Q: What does r2SCAN give for a BaLa₅Sb₆(010) slab (space group #12) (6.9 Å film)?
A: The density of states within about 0.2 eV of the Fermi energy is 0.714 states/eV per atom.

Task: estimate the PBEsol result for a V_Ca× center (20-fold site) in Ca₃Pt₇Al₂ (space group #12) (36-atom cell, from the pure elements).
Answer: defect formation energy 2.71 eV

Q: What does HSE06 give for a V_Nb× center (site 1 of 5) in Nb₅MoC₃N₃ (space group #156) (48-atom cell, from the pure elements) (remark: doubtful: it includes the strain energy of another functional's geometry)?
A: The defect formation energy is 3.51 eV.

Task: estimate the r2SCAN result for Zr₂MoW₃O₁₆ (space group #1).
Answer: mean separation ⟨d⟩ between tungsten and its 5 closest neighbors 1.890 Å

Q: What does SCAN give for a Re_Ir center in Ir (6.25% Re)?
A: The density of states within about 0.4 eV of the Fermi energy is 0.790 states/eV per atom.

Task: estimate the r2SCAN+SOC result for the (100) surface of GeSiC2 (space group Ama2) (5.3 Å film) (remark: doubtful: it includes the strain energy of another functional's geometry).
Answer: E_surf 0.46 J/m2

Q: What does SOGGA give for a V_In× center in FrInO₂ (space group #122) (32-atom cell)?
A: The M_tot per cell is 3 μ_B and the highest spin moment of any atom is 0.522 μ_B.

Q: What does SevenNet-0 (machine-learned potential) give for CuAgO₂ (space group #98)?
A: The volume per atom is 13.0 Å³ per atom.
Experiment gives CuAgO2 (R-3m) a volume of 12.39 Å³/atom (diffraction).

Task: estimate the LDA result for In₃Ag₅ (space group #38).
Answer: theoretical band gap 0.00 eV

Q: What does PBEsol give for Mn2CoNi (space group C2/m)?
A: The density of states within about 0.4 eV of the Fermi energy is 1.361 states/eV per atom and the excess enthalpy over a mechanical mixture of Pmma MnCo and Pmma MnNi is 13.64 meV/atom.

Q: What does SevenNet-0 (machine-learned potential) give for TiNb₅Co₁₆Al₂ (space group #69)?
A: The bulk modulus is 197 GPa.

Q: What does r2SCAN+rVV10 give for Hf₃ZrCo₄Ni₄In₄ (space group #215)?
A: The density of states within about 0.4 eV of the Fermi energy is 0.289 states/eV per atom, the degree of spin polarisation around EF is 32.03 % and the highest spin moment of any atom is 1.575 μ_B.

Task: estimate the LDA result for a Ge_Al center in Cu₂ZnAlSe₄ (space group #121) (1 in 4).
Answer: density of states within about 0.4 eV of the Fermi energy 0.437 states/eV per atom

Q: What does HSE06 give for a EuIrSn₂(001) slab (space group #63) (3.7 Å film)?
A: The magnetic moment per atom is 1.91 μB/atom.

Q: What does r2SCAN give for N substituting for Ge (next to 2 Ge and 2 Si) in Sn2SiGe3 (space group Pmm2) (1 in 12)?
A: The density of states within about 0.4 eV of the Fermi energy is 0.185 states/eV per atom.

Q: What does GW (G0W0@r2SCAN) give for Pb substituting for Zn (site 2 of 2) in ZnAs2 (space group P21/c) (1 in 8)?
A: The theoretical max. energy gap near EF is 0.490 eV and the theoretical HOMO-LUMO gap is 0.490 eV.
Experiment gives undoped ZnAs2 (P21/c) a band gap of 0.92 eV.

Task: estimate the PBEsol result for a (112̄0) thin film of Ba₂PdGe (about 9 Å thick (on the ordered crystal's own axes), with Au for the outermost Pd).
Answer: nearest-neighbor distance averaged over all atoms 2.879 Å, geometric thickness (center to center of the outermost atoms) 6.877 Å and distance from a substituted site to the nearest host atom in the film 2.535 Å

Task: estimate the PBEsol result for Al₄Zr₂TiO₁₂ (space group #148).
Answer: formation energy per atom -3.10 eV per atom

Task: estimate the PET-MAD-S 1.6 (machine-learned potential) result for an InGa₄AlSb₆(010) slab (space group #8) (19.6 Å film).
Answer: E_surf 0.48 J/m2

Task: estimate the AM05 result for Nb substituting for Ga in Ga2S2Te (space group I41md) (1 in 16).
Answer: M_tot per cell 2 μ_B and highest spin moment of any atom 1.509 μ_B

Task: estimate the PBEsol result for a Sr₃V₂O₈(100) slab (space group #5) (4.4 Å film).
Answer: E_surf 0.81 J/m2

Q: What does PET-MAD-S 1.6 (machine-learned potential) give for a Ga_Zn center in Ti₂Pt₃Zn₂ (space group #166) (1 in 8)?
A: The substitutional energy is -0.13 eV.

Task: estimate the r2SCAN+rVV10+SOC result for a Hf₂Ti₂N₃(001) slab (space group #12) (10.1 Å film).
Answer: density of states within about 0.2 eV of the Fermi energy 0.479 states/eV per atom

Task: estimate the HISS result for VMo (space group #59).
Answer: density of states within about 0.2 eV of the Fermi energy 0.631 states/eV per atom